r²SCAN+rVV10 run on As4 Se8 Si1 (space group F-43m), (100) facet finished: surface energy per unit area = 0.3 J/m2
r2SCAN meta-GGA run on Mn1 O6 W1 Y1 (space group Pna2_1) finished: oxygen evolution overpotential η = 0.76 V, ΔG(OH* → O*) = 1.99 eV, free energy of adsorption ΔG_ads of OH = 1.00 eV, absolute deviation of ΔG_O − ΔG_OH from 1.6 eV = 0.39 eV
r2SCAN meta-GGA run on Ag2 Ba1 S1 Se3 Si1 (space group Cm) finished: ρ_calc = 5.29 g cm⁻³, signed distance to the hull of all other phases (positive above) = 10 meV per atom, energy of cohesion = 3.83 eV per atom
r2SCAN meta-GGA run on half-Heusler HfIrAs (space group F-43m), (100) facet finished: WF = 4.0 eV
r2SCAN meta-GGA run on Eu2 Si1 (space group Pnma) finished: V/N = 29 Å^3/atom [observed: volume = 30.87 Å³/atom (diffraction)]
r2SCAN meta-GGA run on Ni1 Te14 Zr7 (space group P-3) finished: modulus of rigidity (G) = 23 GPa, tensile modulus = 55 GPa
r2SCAN meta-GGA run on P2 S2 Tl1 Zr3 (space group R-3m) finished: enthalpy of formation = -1.4 eV per atom
r2SCAN meta-GGA run on B1 Co1 (space group Cmcm) finished: ρ_calc = 7.58 g cm⁻³, signed distance to the hull of all other phases (positive above) = 20 meV per atom, energy of cohesion = 5.73 eV per atom, N(E_F) = 0.30 per eV per atom [observed: B1 Co1 (orthorhombic, Pnma): density = 7.25 g/cm³]
r2SCAN meta-GGA run on Co1 Li1 Ni1 (space group P-3m1) finished: ρ_calc = 5.96 g cm⁻³, signed distance to the hull of all other phases (positive above) = 101 meV per atom, energy of cohesion = 3.57 eV per atom, N(E_F) = 0.80 per eV per atom
r2SCAN meta-GGA run on S1 Se1 Ta8 (space group C2/m) finished: ρ_calc = 14.27 g cm⁻³, signed distance to the hull of all other phases (positive above) = 102 meV per atom, energy of cohesion = 7.20 eV per atom, N(E_F) = 0.69 per eV per atom
r²SCAN+rVV10 run on O4 Sb1 Sc1 (space group P2_12_12) finished: net magnetization = 0.0 Bohr magnetons per atom
vdW-DF-cx run on WMoTe4 (space group Pmma) finished: enthalpy of formation = -0.2 eV per atom